Compound & Space group & experiment & Method & Remark & Atomic volume [Å³ per atom] \\
\hline
InGa$_2$As$_2$Sb & P1 & - & DFT-r2SCAN & - & 26.5 \\
BaAg$_2$SnTe$_2$SSe & P1 & - & MACE-MPA-0 (machine-learned potential) & - & 31.3 \\
Cs3Rb2AuSb2 & R-3m & - & DFT-HSE06 & - & 44.0 \\
tantalum germanide TaGe$_2$ & Fmmm & TaGe2 (P6222): volume 15.79 Å³/atom (diffraction) & DFT-r2SCAN & - & 16.1 \\
Hf2O & Pnnm & - & r2SCAN+D3(BJ) & - & 15.1 \\
Ca2Ni6CuAg3 & Imm2 & - & DFT-PBEsol & - & 15.1 \\
Sc-Rh-In-Sn compound Sc$_3$RhIn$_3$Sn$_2$ & P$\bar{6}$2m & - & DFT-r2SCAN & - & 21.9 \\
potassium chromium osmium oxide KCrOsO$_6$ & P312 & - & DFT-PBEsol & not the ground state; doubtful & 14.5 \\